Calculated properties

r2SCAN+rVV10 run on monoclinic manganese vanadium sulfide MnVS4 in C2/m, #12 finished: free-carrier plasma energy without interband screening = 1.95 eV, minimum unscreened plasma energy over polarizations = 1.01 eV, lowest plasmon energy = 7.32 eV, opaque-surface solar absorptance α_sol = 60 %, luminous transmittance T_lum for a 10 nm thin film = 36 %, hyperbolic spectral bandwidth Δ(ħω) = 0.00 eV
r2SCAN meta-GGA run on monoclinic intermetallic Sc3RhGa3 in C2/m, #12 finished: average Bader volume per Sc atom = 12.3 Å^3, average Bader volume per Rh atom = 23.6 Å^3, average Bader volume per Ga atom = 23.7 Å^3
r2SCAN with spin–orbit coupling run on orthorhombic NbClF8 in Pcca, #54 finished: spin splitting of the valence band = 0.00 meV, valence-band spin-splitting strength αv = 0.00 eV Å, SOC-induced conduction-band spin splitting = 0.00 meV, spin-splitting strength α in the conduction band = 0.00 eV Å
r2SCAN meta-GGA run on trigonal sodium scandium molybdenum oxide NaScMo2O8 in P-3m1, #164 finished: me* (∥ ab) = 1.1 m_0, me* along c = 17 m_0
r2SCAN meta-GGA run on cubic barium indium tin oxide Ba2InSnO6 in Fm-3m, #225 finished: heat of formation = -2.2 eV atom⁻¹
r2SCAN meta-GGA run on Ag finished: Ag 4d partial density of states at the Fermi level per eV per Ag atom = 0.037
r2SCAN+rVV10 run on Li2NbBr6 in R-3 finished: effective density of states in the valence band at 300 K = 1.6e+20 per cm³, energy separation to the next valence band of the same spin = 1.64 eV, magnitude of the VBM offset between spin channels = 1.68 eV
r2SCAN+rVV10 run on triclinic Tl2AsHS4 in P1, #1 finished: electron effective mass m* = 0.85 m_0
r2SCAN meta-GGA run on potassium Kurrol's salt (KPO3) in P21/c, #14 finished: electron effective mass m* = 0.56 m_0
r2SCAN+U run on monoclinic sodium aluminum tungsten oxide NaAl2WO6 in C2/c, #15 finished: size of the spin moment per tungsten atom with spin-orbit interaction included = 0.41 μB
r2SCAN meta-GGA run on tetragonal intermetallic TiNb14In in P4/mmm, #123 finished: 400–700 nm absorption cross section per volume of a sphere in water in the small-particle limit = 13 μm²/μm³, 700–1350 nm absorption cross section per volume of a sphere in water in the small-particle limit = 3.3 μm²/μm³
r2SCAN+rVV10 run on C11H12N6O3 in Cc finished: heat of formation = -0.1 eV atom⁻¹
r2SCAN meta-GGA run on MnIrPtAl in I-4m2 finished: rigidity modulus = 95.2 GPa, Young's modulus E = 249 GPa, transverse contraction ratio = 0.31, D_calc = 13.8 g/cm^3, bulk modulus (K) = 216 GPa, universal anisotropic index = 0.70
r2SCAN+rVV10 run on C20H13BrO5 in P-1 finished: effective mass of holes at an angle of 25° to [10−1] = 4.4 m_0, effective mass of holes at an angle of 12° to [111] = 9.0 m_0, effective mass of holes at an angle of 12° to [1−11] = 17 m_0
r2SCAN meta-GGA run on monoclinic intermetallic Rh2Pt8Sn in C2/m, #12 finished: density of electronic states at εF = 1.05 per eV per atom
r2SCAN meta-GGA run on orthorhombic scandium platinum boride Sc2PtB6 in Pbam, #55 finished: CIELAB lightness = 72, CIELAB a* = -2, yellowness (b*) = 0.00, chroma C* = 2
r2SCAN meta-GGA run on orthorhombic intermetallic YPtGa2 in Cmcm, #63 finished: number of electrons in occupied 4p states per Ga atom = 2.3, DOS-weighted average of E − EF over occupied Ga 4p states = -3.19 eV
r2SCAN meta-GGA run on tetragonal titanium nickel rhodium germanide TiNiRhGe in I-4m2, #119 finished: ωp = 1.77 eV, √⟨v_F²⟩ = 3.40 ×10⁵ m/s, interconnect figure of merit ρλ = 59.1 ×10⁻¹⁶ Ω m², lowest plasma frequency ωp = 1.35 eV, plasma frequency along the direction where it is highest = 2.39 eV, figure of merit ρλ along the optimal transport axis = 37.3 ×10⁻¹⁶ Ω m²
r2SCAN+rVV10 run on orthorhombic calcium cadmium antimonide Ca2CdSb2 in Pnma, #62 finished: bulk modulus (K) = 34.1 GPa
r2SCAN+rVV10 run on C4H4N6O4 in P21/c finished: atomic volume = 10 A^3/atom [measured: volume = 10.19 Å³/atom (294 K, diffraction)]
r2SCAN meta-GGA run on Zr4TiFe5 in P4/mmm finished: number of electrons in occupied 4d states per Zr atom = 3.2, DOS-weighted average of E − EF over occupied Zr 4d states = -2.06 eV, number of electrons in occupied 3d states per Ti atom = 2.9, DOS-weighted average of E − EF over occupied Ti 3d states = -1.74 eV, number of electrons in occupied 3d states per Fe atom = 6.8, DOS-weighted average of E − EF over occupied Fe 3d states = -1.90 eV
r2SCAN+rVV10 run on FrZnCmTe3 in Cmcm finished: average Bader volume per Fr atom = 43.9 Å^3, average Bader volume per Zn atom = 16.7 Å^3, mean Bader volume per curium atom = 21.6 Å^3, average Bader volume per Te atom = 47.1 Å^3
r2SCAN meta-GGA run on hexagonal intermetallic IrZnIn2 in P63/mmc, #194 finished: reflectivity (450 nm) = 47 %, reflectivity (550 nm) = 49 %, reflectivity (633 nm) = 44 %, reflectivity (650 nm) = 43 %
r2SCAN meta-GGA run on monoclinic GdY3(PO4)4 in Cm, #8 finished: E_above_hull = 1 meV atom⁻¹, cohesive energy per atom = 6.43 eV atom⁻¹, D_calc = 4.60 g/cm^3